First-principles data

When double perovskite Ba$_2$CaIrO$_6$ is calculated with LAK (remark: not the ground state), the net magnetization is 0.3 μB/atom.
When HfPbO$_4$ (P$\bar{4}$m2) is calculated with PW91 (remark: doubtful: the gap is so narrow that the bands may be crossed or inverted), the theoretical direct gap E$_g$,dir is 0.361 eV.
We ran optB86b-vdW on α-SnO (P4/nmm) and found that its G$_{VRH}$ is 26.25 GPa, its isotropic Young's modulus in the Voigt–Reuss–Hill (VRH) scheme is 65.47 GPa, its elastic stiffness constant C$_{11}$ is 98.97 GPa, its elastic stiffness constant C$_{12}$ is 88.54 GPa, its elastic stiffness constant C$_{13}$ is 16.03 GPa and its elastic stiffness constant C$_{33}$ is 38.27 GPa.
We ran DFT-LDA on a two-dimensional structure of MgZnPI and found that its lowest zone-centre optic mode frequency (negative when imaginary) is 29.06 cm^-1.
We ran GW (G₀W₀@PBE) on Ba2HfO4 (I4/mmm) and found that its theoretical direct gap E$_g$,dir is 4.884 eV.
We ran PET-OMAD-S (machine-learned potential) on CdHgTe$_2$ (P$\bar{6}$m2) (under 2 GPa pressure) and found that its volume per atom is 31 Å3/atom.
We ran PET-OMAD-S (machine-learned potential) on cubic lead hafnate and found that its G$_{VRH}$ is 87.43 GPa, its isotropic Young's modulus in the Voigt–Reuss–Hill (VRH) scheme is 224.4 GPa, its elastic stiffness constant C$_{11}$ is 342.9 GPa, its elastic stiffness constant C$_{12}$ is 87.68 GPa, its elastic stiffness constant C$_{44}$ is 67.61 GPa and its ν$_{VRH}$ is 0.283.
When Mn2PI (Cm) (-2% uniaxial strain along [100]) is calculated with GGA-PBE, the theoretical direct gap E$_g$,dir is 0.629 eV.
When AlAg (Pm-3m) is calculated with r2SCAN meta-GGA, the theoretical bandgap energy is 0.0 eV.
We ran optB88-vdW+U on AgAlOSe (R3m) and found that its electronic density of states near the Fermi level (within about 0.2 eV) is 0.299 states/eV per atom and its average electron speed at the Fermi level is 7.937 10⁵ m/s.
We ran r2SCAN meta-GGA on CrFePtPd (Pmm2) and found that its electronic density of states near the Fermi level (within about 0.4 eV) is 0.726 states/eV per atom and its max. atomic spin moment m$_s$ is 3.212 μ_B.
When B2 LaMg (+1% (110) biaxial strain, out-of-plane dimension fixed) is calculated with GGA-PBE, the electronic density of states near the Fermi level (within about 0.2 eV) is 1.081 states/eV per atom, the average electron speed at the Fermi level is 3.310 10⁵ m/s, the strain energy is 1.601 meV atom⁻¹ and the mean biaxial stress (tension positive) is 0.827 GPa.
When GeSi$_4$C$_5$ (I$\bar{4}$m2) ([110] axis strained by +2.4%, remaining dimensions unchanged) is calculated with DFT-LDA (remark: doubtful), the reciprocal of the direction-averaged inverse hole effective mass is 0.478 mₑ.
We ran PET-MAD-S 1.6 (machine-learned potential) on CaCH$_2$O$_3$Cl (C2/m) (-2% equibiaxial strain in (001)) and found that its strain energy is 4.395 meV atom⁻¹ and its mean biaxial stress (tension positive) is -3.049 GPa.
We ran GGA-PBEsol on a two-dimensional structure of Sn$_2$PtSSe$_5$ (+4.5% in-plane biaxial strain) and found that its theoretical direct gap E$_g$,dir is 1.296 eV.
When PbCdPF (P4/nmm) is calculated with optB88-vdW (remark: without LO-TO splitting), the highest Γ-point phonon frequency is 291 cm^-1.
When Si$_2$CGe (I$\bar{4}$2d) (+1% equibiaxial strain in (001)) is calculated with GGA-PBEsol, the strain energy is 2.075 meV atom⁻¹ and the mean biaxial stress (tension positive) is 2.250 GPa.
We ran PBE+D3(BJ) on W4Se5Te3 (P3m1) (-1.5% uniaxial strain along [1-100]) (remark: doubtful: the gap is so narrow that the bands may be inverted) and found that its conduction-band effective mass is 0.56 mₑ.
We ran GGA-PBEsol on CdZnO$_2$ (P$\bar{4}$m2) (-1.5% uniaxial strain parallel to [100]) (remark: without LO-TO splitting) and found that its highest Γ-point phonon frequency is 503 cm^-1.
When VZr$_7$N$_8$ (P$\bar{3}$m1) (in the VMo$_7$N$_8$ lattice) is calculated with optB88-vdW, the net magnetization is 0.1 μB/atom.
When In4TeSeS2 (P3m1, no. 156) (P3m1 configuration, 0% heteroatomic pairs) is calculated with PET-OMAD-S (machine-learned potential) (remark: doubtful: it includes the strain energy of another functional's geometry), the formation enthalpy is -0.4 eV per atom.
We ran GGA-PBE on lanthanum dititanate pyrochlore and found that its volume per atom is 13 Å3/atom. As measured, La2Ti2O7 (P21) has a volume of 12.65 Å³/atom (diffraction).
When Co$_5$Ge$_2$Si$_3$ (P4/mmm) is calculated with GGA-PBE, the electronic density of states near the Fermi level (within about 0.2 eV) is 0.506 states/eV per atom, the spin polarisation near the Fermi level is -24.98 % and the max. atomic spin moment m$_s$ is 0.705 μ_B.
We ran SCAN on GeSi$_5$N$_8$ (R$\bar{3}$m) (-3% equibiaxial strain in (0001)) and found that its theoretical direct gap E$_g$,dir is 3.224 eV.